When In4Sn4BiSb3 [P-43m, #215] is calculated with r2SCAN meta-GGA, the ρ is 6.392 g cm⁻³, the mean nearest-neighbor separation is 3.147 Å, the lattice parameter a is 7.318 Å, the average bond length from Bi to its 4 closest atoms is 3.235 Å and the average bond length from Sb to its 4 closest atoms is 3.147 Å.

We ran r2SCAN meta-GGA on YNiC2 [Amm2, #38] and found that its ρ is 5.875 g cm⁻³, its mean nearest-neighbor separation is 1.825 Å, its lattice parameter a is 3.611 Å, its lattice parameter b is 4.489 Å, its unit cell dimension c is 5.984 Å and its mean bond length between the Y site and its 14 nearest neighbours is 2.782 Å. Experiment gives YNiC2 (Amm2) a = 3.572, b = 4.507, c = 6.032 Å (single crystal, 320 K, single-crystal X-ray diffraction, on the paper's own axes).

We ran r2SCAN meta-GGA on Mo2Pd5Ir [Amm2, #38] and found that its ρ is 12.87 g cm⁻³, its mean nearest-neighbor separation is 2.684 Å, its lattice parameter a is 4.535 Å, its lattice parameter b is 5.423 Å, its unit cell dimension c is 9.614 Å and its average bond length from Ir to its 12 closest atoms is 2.757 Å.

We ran r2SCAN meta-GGA on InRh2NiC [P4/mmm, #123] and found that its ρ is 10.08 g cm⁻³, its mean nearest-neighbor separation is 2.155 Å, its lattice parameter a is 4.074 Å, its unit cell dimension c is 3.885 Å and its mean bond length between the In site and its 12 nearest neighbours is 2.837 Å.

When CsVTe2 [C2/c, #15] is calculated with r2SCAN meta-GGA, the ρ is 4.393 g cm⁻³, the mean nearest-neighbor separation is 2.949 Å, the lattice parameter a is 8.251 Å, the lattice parameter b is 13.69 Å, the unit cell dimension c is 6.400 Å and the cell angle beta (conventional cell) is 113.3 deg.

We ran r2SCAN meta-GGA on Bi2Sc2AlN5 [R3m, #160] and found that its ρ is 7.854 g cm⁻³, its mean nearest-neighbor separation is 2.273 Å, its lattice parameter a is 3.267 Å, its unit cell dimension c is 41.51 Å and its mean bond length between the Bi site and its 6 nearest neighbours is 2.515 Å.

When Cs2SeF2Br2Cl2 [Fmmm, #69] is calculated with r2SCAN meta-GGA, the ρ is 3.675 g cm⁻³, the mean nearest-neighbor separation is 2.560 Å, the lattice parameter a is 9.915 Å, the lattice parameter b is 10.44 Å, the unit cell dimension c is 10.71 Å and the mean nearest-neighbour distance of Cl is 2.441 Å.

We ran r2SCAN meta-GGA on Fr2RbK3H6 [Cm, #8] and found that its ρ is 3.345 g cm⁻³, its mean nearest-neighbor separation is 2.936 Å, its lattice parameter a is 22.20 Å, its lattice parameter b is 4.230 Å, its unit cell dimension c is 7.335 Å and its cell angle beta (conventional cell) is 109.3 deg.

When MgTiPtZn [F-43m, #216] is calculated with r2SCAN meta-GGA, the ρ is 8.907 g cm⁻³, the mean nearest-neighbor separation is 2.721 Å, the lattice parameter a is 6.283 Å and the mean bond length between the Zn site and its 8 nearest neighbours is 2.721 Å.

When HfSnPtSe6 [Cm, #8] is calculated with r2SCAN+D3(BJ), the ρ is 7.334 g cm⁻³, the mean nearest-neighbor separation is 2.586 Å, the lattice parameter a is 19.04 Å, the lattice parameter b is 3.765 Å, the unit cell dimension c is 6.104 Å and the cell angle beta (conventional cell) is 90.34 deg.

We ran r2SCAN meta-GGA on Ca3InPd4 [Im-3m, #229] and found that its ρ is 6.840 g cm⁻³, its mean nearest-neighbor separation is 2.964 Å, its lattice parameter a is 6.846 Å, its average bond length from Ca to its 8 closest atoms is 2.964 Å and its average bond length from In to its 8 closest atoms is 2.964 Å.

We ran r2SCAN meta-GGA on Mn4S3Te [Cm] (remark: not the ground state) and found that its ρ is 3.732 g cm⁻³, its mean nearest-neighbor separation is 2.481 Å, its lattice parameter a is 15.14 Å, its lattice parameter b is 4.134 Å, its unit cell dimension c is 7.128 Å and its cell angle beta (conventional cell) is 117.8 deg.